Computed values

Compound, Space group, Theory, Cell volume per atom [Å³/atom], measured
Cu4HfSe4, P-43m, r2SCAN, 20.6, -
manganese iron tungsten oxide (Mn2FeWO6), "P1, triclinic", r2SCAN+U, 11.3, -
HfZrW4, F-43m, r2SCAN, 18.4, -
BiAsTeSe2, R3m, optB88-vdW, 28.4, -
Cs7O2I3, "Cmmm, orthorhombic", r2SCAN+rVV10, 40.4, -
Ag2GeSeS2, "Cmc2_1, orthorhombic", r2SCAN, 23.6, -
sodium palladium sulfide (Na2PdS2), "Cmc2_1, orthorhombic", HSE06+D3, 18.6, -
silver zirconium telluride (Ag3ZrTe4), "P-43m, cubic", r2SCAN, 33.4, -
Pt-Sn compound PtSn4, "Ccce, orthorhombic", r2SCAN, 23.9, volume 23.39 Å³/atom (diffraction)
CaTi2SnO6, Amm2, HSE06, 12.9, -
Y-Pd-Al compound Y4Pd3Al16, "P4/mmm, tetragonal", r2SCAN, 18.4, -
Ni-Sn compound Ni3Sn4, "C2/m, monoclinic", r2SCAN, 17.8, volume 17.86 Å³/atom (diffraction)
zinc vanadium nitride (Zn2VN3), "Cmc2_1, orthorhombic", r2SCAN+rVV10, 11.4, -
Sr6BiAl(BO3)6, "R-3, rhombohedral", r2SCAN, 12.3, -
chalcopyrite zinc germanium diphosphide, -, r2SCAN+rVV10, 19.7, volume 20.05 Å³/atom (diffraction)
Ni2SbTe, P-6m2, r2SCAN, 17.7, -
bismuth iron telluride (Bi2FeTe4), "Pnma, orthorhombic", r2SCAN, 32.0, -
indium sulfide (In3S4), "R-3m, rhombohedral", optB86b-vdW, 22.4, In3S4 (Fd-3m): volume 22.02 Å³/atom (diffraction)
VMo5B4, P4/m, r2SCAN, 11.1, -
ZrTiTe4, P2/m, rev-vdW-DF2, 28.2, -
bismuth cobalt oxide (BiCo2O6), "P4_2/mnm, tetragonal", HSE06, 10.5, -
orthorhombic perovskite calcium titanium trioxide, -, HSE06, 11.1, volume 11.18 Å³/atom (diffraction)
lutetium palladium telluride (Lu7Pd2Te2), "Imm2, orthorhombic", r2SCAN+rVV10, 25.0, volume 25.34 Å³/atom (diffraction)
Ni7Ge, Fm-3m, PBEsol, 10.7, -
strontium copper cobalt nitride (Sr2CuCoN2), "Pmmm, orthorhombic", r2SCAN, 17.1, -
barium indium phosphide (Ba3In2P4), "C2/c, monoclinic", r2SCAN, 30.4, -
silver tetracyanoborate (AgBC4N4), "P-43m, cubic", r2SCAN+rVV10, 18.7, -
Pt2Se3, C2/m, r2SCAN, 21.5, -
Y2FeSi2, C2/m, r2SCAN, 19.5, -
CaCuIn5, P4/mmm, r2SCAN, 23.6, -
half-Heusler ThNiSn, -, r2SCAN+rVV10, 23.3, volume 23.35 Å³/atom (diffraction)
silver copper ruthenium oxide (Ag2CuRuO4), "P2/m, monoclinic", r2SCANh, 12.6, -